{"formula": "Ca3AsSb", "sg": "Pmm2, no. 25", "case": "lanthanum at the calcium position (6-fold site), under -1% of biaxial strain in the (001) plane (on the ordered crystal's own axes), 5.56% La", "xc": "DFT-PBE", "cell length a [Å]": 4.745, "cell length b [Å]": 5.235, "lattice parameter c [Å]": 7.301, "avg. dopant–NN distance (6 neighbors) [Å]": 3.329, "per-atom volume change ΔV/V0 [%]": 0.211}
{"formula": "AgGaTe2", "sg": "I-42d", "measured": "volume 29.51 Å³/atom (diffraction)", "xc": "PBE+D3", "mean atomic volume [Å³/atom]": 31}